HSE06 hybrid DFT predicts that Se substituting for In in wolframite-type InVO4 (space group P2/c) (1 in 8) (remark: doubtful: the cell isn't fully relaxed) has a computed widest gap near the Fermi level of 2.400 eV, a computed gap between filled and empty levels of 2.400 eV, a net spin moment of the cell of 1 μB and a largest spin moment on one atom of 0.799 μB.
HSE06 hybrid DFT gives the Ga_B defect (4-fold site) in potassium octahydridotriborate (space group Cmcm, no. 63) (1 in 12) a computed widest gap near the Fermi level of 6.866 eV and a computed gap between filled and empty levels of 6.866 eV.
r2SCAN meta-GGA gives the Ag_Rb^{×} defect in RbAg3Se2 (space group C2/m, no. 12) (36-atom cell) a computed widest gap near the Fermi level of 0.215 eV and a computed gap between filled and empty levels of 0.215 eV.
HSE06 hybrid DFT predicts that Cd substituting for Ga (site 4 of 6) in a sheet of Ga3SeS2 (1 in 18) has a computed widest gap near the Fermi level of 1.683 eV, a computed gap between filled and empty levels of 0.965 eV, a net spin moment of the cell of 1 μB and a largest spin moment on one atom of 0.127 μB.
LDA (VWN) gives a neutral Th vacancy in ThPdPb (space group F-43m) (24-atom cell) a computed widest gap near the Fermi level of 0.251 eV and a computed gap between filled and empty levels of 0.000 eV.
DFT (PBEsol) gives the Ga_Zn defect (site 5 of 6) in MgZn6Te7 (space group R3m, no. 160) (1 in 18) (remark: doubtful: it relaxed to a cell whose proportions differ from the given one's by over 8%) a computed widest gap near the Fermi level of 0.881 eV and a computed gap between filled and empty levels of 0.000 eV.
DFT-LDA predicts that the V_As^{×} defect (site 2 of 2) in Ga6AlP5As2 (space group Cm, no. 8) (42-atom cell) has a computed widest gap near the Fermi level of 0.900 eV and a computed gap between filled and empty levels of 0.000 eV.
AM05 predicts that Cd4S3Te (space group Pm) has a computed widest gap near the Fermi level of 0.486 eV and a computed gap between filled and empty levels of 0.486 eV.
BEEF-vdW gives the Sb_Se defect (site 2 of 3) in ordered GeS0.25Se0.75 (space group Pc, no. 7) (1 in 12) a computed widest gap near the Fermi level of 0.741 eV and a computed gap between filled and empty levels of 0.000 eV. Experimentally, GeS0.25Se0.75 (alloy, Pnma) has a band gap of 1.27 eV (nanostructure, diffuse reflectance).
B1WC gives zinc telluride a computed widest gap near the Fermi level of 2.175 eV and a computed gap between filled and empty levels of 2.175 eV. Experimentally, it has a band gap of 2.3 eV (bulk).
HSE06 hybrid DFT gives MgHg2Te3 (space group P3m1, no. 156) a computed widest gap near the Fermi level of 0.519 eV and a computed gap between filled and empty levels of 0.519 eV.
PBE0+SOC predicts that GeBi2Te4 (space group R-3m, no. 166) has a computed widest gap near the Fermi level of 0.658 eV and a computed gap between filled and empty levels of 0.658 eV. When GeBi2Te4 (R-3m) is measured, the band gap is 0.19 eV (trigonal).
GW (G0W0 from HSE06) gives the Sr_Ba defect in Ba6ZrO8 (space group I4/mmm, no. 139) (1 in 12) a computed widest gap near the Fermi level of 4.219 eV and a computed gap between filled and empty levels of 4.219 eV.
r2SCAN0 predicts that Pb5SSe2Te2 (space group Immm) has a computed widest gap near the Fermi level of 1.277 eV and a computed gap between filled and empty levels of 1.277 eV.
HISS predicts that the Se_S defect in 1T-titanium disulphide (space group P-3m1, no. 164) (1 in 18) has a computed widest gap near the Fermi level of 0.893 eV and a computed gap between filled and empty levels of 0.893 eV. When undoped TiS2 (CdI2 type, P-3m1) is measured, the band gap is 0.3 eV (single crystal).
TM predicts that the Pb_K defect in tetragonal perovskite potassium metaniobate (1 in 8) has a computed widest gap near the Fermi level of 1.777 eV and a computed gap between filled and empty levels of 0.000 eV.
r2SCAN-L predicts that weberite-type MgAg2GaF7 has a computed widest gap near the Fermi level of 1.994 eV and a computed gap between filled and empty levels of 1.994 eV.
DFT-LDA predicts that a 2D form of copper aluminium ditelluride has a computed widest gap near the Fermi level of 1.009 eV and a computed gap between filled and empty levels of 1.009 eV.
HSE06 hybrid DFT predicts that the P_Te defect (site 4 of 4) in SiSb4Te7 (space group P-3m1, no. 164) (1 in 28) has a computed widest gap near the Fermi level of 0.436 eV and a computed gap between filled and empty levels of 0.000 eV.
DD-RSH-CAM gives the Te_Br defect (site 1 of 2) in Cs4HBr3 (space group Cmmm, no. 65) (8.33% Te) (remark: doubtful) a computed widest gap near the Fermi level of 3.148 eV.
HSE06 hybrid DFT predicts that the Pb_Tl defect in TlHCl2 (space group P21/m, no. 11) (1 in 8) has a computed widest gap near the Fermi level of 2.968 eV and a computed gap between filled and empty levels of 0.000 eV.
DFT-LDA predicts that Rb2LaBiS4 (space group P2/m, no. 10) has a computed widest gap near the Fermi level of 1.865 eV and a computed gap between filled and empty levels of 1.865 eV.
r2SCAN0 predicts that NaNpCO5 (space group Pmn21, no. 31) (remark: doubtful) has a computed widest gap near the Fermi level of 5.599 eV.
DD-PBE0 predicts that the Mo_Mg defect in rocksalt magnesium selenide (1 in 27) (remark: doubtful) has a computed widest gap near the Fermi level of 1.458 eV, a computed gap between filled and empty levels of 1.458 eV, a net spin moment of the cell of 2 μB and a largest spin moment on one atom of 1.639 μB. In the lab, undoped MgSe (zinc blende, F-43m) shows a band gap of 4.05 eV (300 K).
HSE06 hybrid DFT predicts that the Te_S^{×} defect in SnGe2STe2 (space group P3m1, no. 156) (24-atom cell) has a computed widest gap near the Fermi level of 0.714 eV and a computed gap between filled and empty levels of 0.714 eV.
r2SCAN+D3(BJ) gives the K_Ba defect (12-fold site) in Ba2Ta2O7 (space group Cmcm, no. 63) (1 in 8) a computed widest gap near the Fermi level of 3.372 eV and a computed gap between filled and empty levels of 0.000 eV.
LAK predicts that the V_Si^{×} defect in alpha-cristobalite silicon(IV) oxide (space group P41212, no. 92) (24-atom cell) has a computed widest gap near the Fermi level of 3.399 eV and a computed gap between filled and empty levels of 1.270 eV. Experiment gives undoped SiO2 (amorphous, fused silica) a band gap of 9.0 eV (298 K).
HSE06 hybrid DFT gives the V_Li^{×} defect in Li2RhO2F (space group P-3m1, no. 164) (54-atom cell) a computed widest gap near the Fermi level of 2.934 eV, a computed gap between filled and empty levels of 0.384 eV, a net spin moment of the cell of 1 μB and a largest spin moment on one atom of 0.170 μB.
HISS predicts that Mg15ReC24 (space group Cm, no. 8) has a computed widest gap near the Fermi level of 1.035 eV, a computed gap between filled and empty levels of 1.035 eV and a largest spin moment on one atom of 0.440 μB.
DD-PBE0 gives Ba3CaFe2O9 (space group P-3m1) a computed widest gap near the Fermi level of 1.688 eV, a computed gap between filled and empty levels of 1.688 eV and a largest spin moment on one atom of 2.447 μB.
BLYP predicts that the Ge_B defect in SrB2PtO6 (space group R-3, no. 148) (1 in 8) has a computed widest gap near the Fermi level of 1.703 eV and a computed gap between filled and empty levels of 0.000 eV.
HSE06 hybrid DFT gives Cr substituting for Ta in Ta2O5 (space group Pmmn) (25% Cr) a computed widest gap near the Fermi level of 2.283 eV, a computed gap between filled and empty levels of 2.283 eV and a net spin moment of the cell of 1 μB. In the lab, undoped Ta2O5 (phase not stated) shows a band gap of 4.0 eV (approximate).